Mo4CoNi (R-3m) (at 6 GPa) was studied in LDA, where its net magnetic moment equals 0.00 μB/atom.
Within PBEsol, La2PbSnO6 (R-3) is found to have a mean electron effective mass of 0.96 m_e.
In the lab, GaP (F-43m) shows an electronic permittivity of 9.11. In the lab, GaP (sphalerite, F-43m) shows a refractive index of 3.37. Within r2SCAN, 2H-gallium monophosphide is found to have a lowest optical phonon at the zone centre (negative if imaginary) of 81.84 cm⁻¹, a mean electronic relative permittivity of 9.189 and a long-wavelength refractive index (mean over directions) of 3.031.
Within PBEsol, SnGe3 (P3m1) (shear strain of +3% between the [1-100] and [11-20] directions) is found to have a mean distance to the nearest neighbour of 2.518 Å, a shortest distance from Sn to its first shell of neighbours of 2.590 Å and a longest distance from Sn to its first shell of neighbours of 2.662 Å.
Within PET-OMAD-S (machine-learned potential), In2Ga3Al3N8 (Pm) (-0.5% equibiaxial strain in (001)) is found to have a volume of 11.9 Å³/atom.
K2TaNbO6 (P4mm) was studied in MACE-MPA-0 (machine-learned potential), where its volume equals 13.4 Å³/atom.
Within PBE, In2GaSb3 (C222) is found to have a formation energy of -0.13 eV/atom.
Measurements on unstrained Si (Fd-3m) find a hole mass of 0.52 m_e. hexagonal diamond elemental silicon (uniaxial [0001] strain of +2.4%) was studied in LDA, where its hole mass (harmonic mean over directions) equals 0.263 m_e, its energy relative to the unstrained cell equals 7.009 meV/atom and its uniaxial stress, positive in tension equals 4.710 GPa.
Within PBEsol, TiOSe (F-43m) is found to have a lowest optical phonon at the zone centre (negative if imaginary) of -148.2 cm⁻¹.
An isolated sheet of BiTaSe4 (in-plane uniaxial ε = -1%, ⊥ shortest lattice translation) was studied in PBE, where its density of states within about 0.2 eV of the Fermi level equals 0.317 states/eV per atom, its energy relative to the unstrained cell equals 0.820 meV/atom and its uniaxial stress, positive in tension equals -0.543 N/m.
Within AM05, TaNb3P4 (Pm) (uniaxial [001] strain of +0.5%) is found to have a density of states within about 0.2 eV of the Fermi level of 0.711 states/eV per atom.
Be2Ir4GaAl (R-3m) (-1.6% equibiaxial strain in (0001)) was studied in r2SCAN, where its lattice constant a equals 4.052 Å, its lattice constant c equals 20.50 Å, its density equals 15.10 g/cm³, its mean distance to the nearest neighbour equals 2.484 Å, its shortest distance from Al to its first shell of neighbours equals 2.492 Å and its longest distance from Al to its first shell of neighbours equals 2.537 Å.